Simulation summary

Compound & Space group & System & Method & Remark & Result & measured \\
\hline
Y$_{3}$TiCo$_{8}$ & R3m & - & r²SCAN & doubtful & magnetic moment 0.6 Bohr magnetons per atom & - \\
Sn$_{2}$Ge$_{13}$Si & P3m1 & - & PET-OMat-S (machine-learned potential) & - & isotropic shear modulus μ (Hill approximation) 35.84 GPa; Young's modulus E in the Hill approximation 87.49 GPa; elastic tensor component C$_{11}$ 101.5 GPa; elastic tensor component C$_{12}$ 30.33 GPa; elastic tensor component C$_{13}$ 21.72 GPa; elastic tensor component C$_{33}$ 119.6 GPa & - \\
9R-BaRuO3 & R-3m & +1.5% uniaxial strain along [1-100] & r²SCAN & - & V/N 14 Å^3/atom & unstrained BaRuO3 (R-3m): volume 13.78 Å³/atom (diffraction) \\
MgCd$_{4}$Zn$_{3}$S$_{8}$ & P3m1 & - & PET-MAD-S 1.6 (machine-learned potential) & - & ΔH$_{f}$ -1.0 eV atom⁻¹ & - \\
Sr$_{5}$BiPO$_{2}$ & Cm & - & PBEsol & - & median optical transition energy E$_{med}$ 3.392 eV; hole effective mass (harmonic mean over directions) 0.930 m₀ & - \\
carbon disulfide & P4$_{2}$/mnm & at 1.5 GPa & HSE06+D3(BJ) & - & calculated E$_{g}$ (direct) 3.428 eV; enthalpy difference with respect to the Pnma structure 17.44 meV/atom & - \\
Ga6IrTeSe & P-62c & - & PBEsol & - & D(E) averaged from about 0.4 eV below to about 0.4 eV above E$_{F}$ 0.365 states/eV per atom & - \\
ScInSi$_{2}$O$_{7}$ & Imma & - & r²SCAN & - & hole effective mass (harmonic mean over directions) 1.138 m₀ & - \\
AlGa4NP4 & R3m & - & MS1 & - & conduction-band effective mass 0.18 m₀ & - \\
PbMgSe$_{2}$ & C2/m & - & SCAN & - & calculated band-gap energy 1.0 eV & - \\
Rh2B & Pnnm & at 4 GPa & PET-OMAD-S (machine-learned potential) & - & V/N 12 Å^3/atom & - \\
Au$_{2}$AgSb & P4/mmm & - & PBEsol & - & D(E) averaged from about 0.2 eV below to about 0.2 eV above E$_{F}$ 0.311 states/eV per atom; average Fermi velocity 10.25 10⁵ m/s & - \\
BaMoF6 & R-3 & +3.38% shear strain between [11-20] and [0001] & MS-B86bl & - & magnetic moment 0.2 Bohr magnetons per atom & - \\
Sn$_{3}$TeSe$_{5}$ & R3 & - & HSE06+D3(BJ) & doubtful: it includes the strain energy of another functional's geometry & ΔH$_{f}$ -0.4 eV atom⁻¹ & - \\
nitrogen dioxide & P$\bar{1}$ & at 4.5 GPa & LDA & - & isotropic shear modulus μ (Hill approximation) 12.92 GPa; Young's modulus E in the Hill approximation 35.34 GPa; Poisson's ratio (Voigt–Reuss–Hill average) 0.367 & - \\
MgNiGaO4 & Imma & +1% biaxial strain in the (100) plane & r²SCAN & - & D(E) averaged from about 0.4 eV below to about 0.4 eV above E$_{F}$ 0.141 states/eV per atom; spin polarization around the Fermi energy 99.42 %; maximum site-projected spin moment 0.912 Bohr magnetons; strain-induced change in total energy 2.086 meV/atom; mean in-plane stress σ$_{∥}$ (positive = tensile) 3.620 GPa & - \\